Compound & Symmetry & System & Theory & Remark & Result & lab value \\
\hline
La$_{2}$IrAu$_{3}$Ga$_{4}$ & No. 115 & - & DFT-r2SCAN & - & electric field gradient (EFG) V$_{zz}$ at iridium nuclei -8.73 ×10²¹ V/m²; EFG asymmetry parameter η at the Ir site 0.00 & - \\
YFe(AsO$_{4}$)$_{2}$ & No. 119 & - & r²SCAN + spin-orbit coupling & - & magnetic anisotropy constant K 0.0001 MJ/m³; MAE 0.0001 meV per magnetic atom & - \\
I4/mcm Nb5Si3(100) on Ia-3 In2O3(100) & - & - & r²SCAN+rVV10 & this method failed a lab check: work of separation & work per unit area to separate the interface into two free surfaces 2.73 J/m² & - \\
Sc$_{2}$MnInC & No. 123 & - & r²SCAN + spin-orbit coupling & - & magnetic anisotropy constant K -0.32 MJ/m³; MAE -0.17 meV per magnetic atom & - \\
alpha-Y & - & - & rev-vdW-DF2 & - & G (polycrystalline average) 26.2 GPa; E$_{iso}$ 65.2 GPa; effective isotropic Poisson ratio 0.242; single-crystal elastic constant C12 24.3 GPa & shear modulus 25.4 GPa (single crystal, Hill average of measured single-crystal constants), Young's modulus 65.1 GPa (hexagonal, 298 K), Poisson's ratio 0.241 (275 K), C12 28.5 GPa (hcp, single crystal, 350 K) \\
Ca$_{2}$Au$_{2}$Sn & No. 127 & 197Au Mössbauer spectrum & DFT-r2SCAN & - & quadrupole splitting ΔE$_{Q}$ of Au 2.94 mm/s; electric field gradient (EFG) V$_{zz}$ at gold nuclei 27.7 ×10²¹ V/m²; EFG asymmetry parameter η at the Au site 0.10 & - \\
Ti$_{3}$FeC & No. 63 & - & r²SCAN + spin-orbit coupling & - & Fe orbital moment for magnetization along the c axis 0.042 Bohr magnetons; Fe orbital moment for magnetization along [1 −0.05 0] 0.044 Bohr magnetons & - \\
CsAuPuTe$_{3}$ & No. 11 & 197Au Mössbauer spectrum & r²SCAN+rVV10 & - & quadrupole splitting ΔE$_{Q}$ of Au 0.92 mm/s; electric field gradient (EFG) V$_{zz}$ at gold nuclei 7.94 ×10²¹ V/m²; EFG asymmetry parameter η at the Au site 0.78 & - \\
WSe2 on BiTeI & - & - & r²SCAN+rVV10 with HSE06 band edges & unreliable, as it has next to no gap; this method failed a lab check: barrier for holes & valence band lineup (BiTeI measured from WSe$_{2}$) -1.037 eV & - \\
Sr$_{6}$Ga$_{2}$Sn & No. 71 & - & DFT-r2SCAN & - & total magnetic moment per atom 0.00 Bohr magnetons per atom & - \\
Ca$_{3}$HfZr$_{2}$N$_{6}$ & No. 12 & N-site vacancy ($\mathrm{V_{N}}$), Wyck. 4i, x/a = 0.17, y/b = 0, z/c = 0.06 & DFT-HSE06 & further charges may be stable & (+3/+2) charge transition level above the VBM 0.30 eV; (+3/+2) charge transition level below the CBM 1.11 eV & - \\
LaV$_{2}$O$_{6}$(IO$_{3}$) & No. 57 & Tm substitutional on La ($\mathrm{Tm_{La}}$), host decomposition products as atomic reservoirs & r²SCAN with HSE06 band edges & - & formation energy at the VBM for charge state 0 0.66 eV & - \\